Simulation summary

According to HSE06 hybrid DFT, YCu₂As₂ [P-3m1] has a density of states within about 0.2 eV of the Fermi level of 0.355 states/eV per atom.

At the SCAN+rVV10 level, MnAu₃ [Pm-3m] (remark: not the ground state) shows a density of states within about 0.2 eV of the Fermi level of 0.393 states/eV per atom, a mean Fermi velocity of 8.366 10⁵ m/s, a spin polarisation near the Fermi level of -27.13 % and a largest spin moment on one atom of 4.330 μB.

At the TM level, Sc₆Si₂BC [C2/m] shows a density of states within about 0.2 eV of the Fermi level of 0.800 states/eV per atom.

According to GGA-PBEsol, RuRh2In3 [P4/mmm] has a density of states within about 0.2 eV of the Fermi level of 0.362 states/eV per atom.

At the LDA (VWN) level, FePt₂Ni [P4/mmm] (-1.5% biaxial strain in the (001) plane) shows a density of states within about 0.2 eV of the Fermi level of 1.033 states/eV per atom, a mean Fermi velocity of 2.864 10⁵ m/s, a spin polarisation near the Fermi level of -56.56 % and a largest spin moment on one atom of 3.066 μB.

According to r2SCAN meta-GGA, AuCuIn₂Bi₄ [P3m1] (-0.5% biaxial strain in the (0001) plane) has a density of states within about 0.2 eV of the Fermi level of 0.458 states/eV per atom, an energy relative to the unstrained cell of 0.307 meV/atom and a mean in-plane stress, positive in tension of -0.320 GPa.

At the OFR2 level, AlB2-type chromium diboride shows a density of states within about 0.2 eV of the Fermi level of 0.601 states/eV per atom, a mean Fermi velocity of 3.099 10⁵ m/s, a spin polarisation near the Fermi level of 54.19 % and a largest spin moment on one atom of 1.788 μB. As measured, it has an ordered moment of 0.5 μB (for Cr, in a cycloidal order, by neutron scattering, on a very thin sample).

At the r2SCAN meta-GGA level, RhIn₃ [Cmcm] shows a density of states within about 0.2 eV of the Fermi level of 0.327 states/eV per atom and an energy relative to the P42/mnm structure of 39.21 meV/atom.

At the mBEEF level, Mg₂Au₂Ga [Immm] (+3% biaxial strain in the (010) plane) shows a density of states within about 0.2 eV of the Fermi level of 0.303 states/eV per atom, an energy relative to the unstrained cell of 15.60 meV/atom and a mean in-plane stress, positive in tension of 4.571 GPa.

At the HSE06 hybrid DFT level, FeB₄ (iron tetraboride) [Pnnm] (+3% uniaxial strain along [010]) shows a density of states within about 0.2 eV of the Fermi level of 0.144 states/eV per atom.

According to GGA-PBEsol, Zr4N [Pm-3m] has a density of states within about 0.2 eV of the Fermi level of 0.789 states/eV per atom, a shear modulus (Hill average) of 76.31 GPa, a Young's modulus (Hill average) of 194.6 GPa, an elastic constant C11 of 225.8 GPa, an elastic constant C12 of 103.0 GPa and an elastic constant C44 of 88.26 GPa.

According to GGA-PBEsol, LaNi₄Pb [Cmmm] (on the lattice of LaNi4Ge) has a density of states within about 0.2 eV of the Fermi level of 0.590 states/eV per atom.

At the r2SCAN meta-GGA level, InGa₂AlP₂N₂ [P2] (+1% uniaxial strain along [010]) shows a density of states within about 0.2 eV of the Fermi level of 0.053 states/eV per atom, an energy relative to the unstrained cell of 0.502 meV/atom and a uniaxial stress, positive in tension of 0.999 GPa.

According to r²SCAN+D3(BJ), Zr₂Si (dizirconium silicide) [I4/mmm] has a density of states within about 0.2 eV of the Fermi level of 0.559 states/eV per atom and an energy relative to the I4/mcm structure of 101.2 meV/atom.

According to r2SCAN meta-GGA, Ti4FeAu [P4/mmm] has a density of states within about 0.2 eV of the Fermi level of 0.541 states/eV per atom.

At the HSE06 hybrid DFT level, Au (gold) [P6/mmm] shows a density of states within about 0.2 eV of the Fermi level of 0.217 states/eV per atom and a mean Fermi velocity of 18.10 10⁵ m/s.

At the r2SCAN meta-GGA level, YReNi₄ [F-43m] shows a density of states within about 0.2 eV of the Fermi level of 0.771 states/eV per atom, a spin polarisation near the Fermi level of -67.97 % and a largest spin moment on one atom of 1.962 μB.

At the r2SCAN meta-GGA level, FeSi [Pm-3m] (-0.5% uniaxial strain along [001]) shows a density of states within about 0.2 eV of the Fermi level of 0.278 states/eV per atom, an energy relative to the unstrained cell of 0.358 meV/atom and a uniaxial stress, positive in tension of -2.281 GPa.

According to GGA-PBEsol, Co2O3 [Cmcm] (remark: not the ground state) has a density of states within about 0.2 eV of the Fermi level of 1.007 states/eV per atom, a spin polarisation near the Fermi level of -31.95 % and a largest spin moment on one atom of 2.535 μB.

At the MS-B86bl level, RuO2 [P42/mnm] (+0.5% biaxial strain in the (110) plane) shows a density of states within about 0.2 eV of the Fermi level of 0.492 states/eV per atom, an energy relative to the unstrained cell of 0.876 meV/atom and a mean in-plane stress, positive in tension of 3.184 GPa.

At the HSE06 hybrid DFT level, YMgAl4 [F-43m] (on the lattice of CaMgAl4) shows a density of states within about 0.2 eV of the Fermi level of 0.466 states/eV per atom.

At the DFT-LDA level, InAl₃Se₂Te₄ [Imm2] (on the lattice of InSb3Se2Te4) (remark: doubtful: a control may not isolate what it is meant to, or may not be quite as described) shows a density of states within about 0.2 eV of the Fermi level of 0.490 states/eV per atom.

According to DFT-LDA, Ca5Pb4Al [P4/mmm] (at 1 GPa) has a density of states within about 0.2 eV of the Fermi level of 0.363 states/eV per atom.

According to DFT-LDA, ZrMoS₂Te₂ [P-6m2] (on the lattice of TiMoS2Te2) has a density of states within about 0.2 eV of the Fermi level of 0.756 states/eV per atom.

At the HSE06 hybrid DFT level, AsP [C2/m] (at 0.5 GPa) shows a density of states within about 0.2 eV of the Fermi level of 0.153 states/eV per atom and a mean Fermi velocity of 13.21 10⁵ m/s.

According to r2SCAN meta-GGA, Mn₃CoNi₄ [P4/mmm] (-3% biaxial strain in the (001) plane) has a density of states within about 0.2 eV of the Fermi level of 0.574 states/eV per atom, a spin polarisation near the Fermi level of -42.97 % and a largest spin moment on one atom of 3.450 μB.

According to r2SCAN meta-GGA, MgSc₃Pt₂ [P4/mmm] has a density of states within about 0.2 eV of the Fermi level of 0.605 states/eV per atom, a shear modulus (Hill average) of 46.79 GPa, a Young's modulus (Hill average) of 120.0 GPa, an elastic constant C11 of 168.1 GPa, an elastic constant C12 of 89.67 GPa and an elastic constant C13 of 61.91 GPa.

According to BEEF-vdW, Y₄TiN₅ [I4/m] has a density of states within about 0.2 eV of the Fermi level of 0.210 states/eV per atom.

According to r2SCAN meta-GGA, AuRh7 [Fm-3m] (+1.2% uniaxial strain along [110]) has a density of states within about 0.2 eV of the Fermi level of 1.608 states/eV per atom, an energy relative to the unstrained cell of 2.012 meV/atom and a uniaxial stress, positive in tension of 3.708 GPa.

At the r2SCAN meta-GGA level, PdNiIn2Bi [P3m1] shows a density of states within about 0.2 eV of the Fermi level of 0.487 states/eV per atom.

At the MS1 level, Sr₂Pt₃LiSb₄ [P-4m2] shows a density of states within about 0.2 eV of the Fermi level of 0.345 states/eV per atom.

At the r2SCAN meta-GGA level, Sc₃Mn₂PtGe₃ [Amm2] (no spin) shows a density of states within about 0.2 eV of the Fermi level of 0.574 states/eV per atom and an energy relative to the ferromagnetic start of 1027 meV per Mn atom.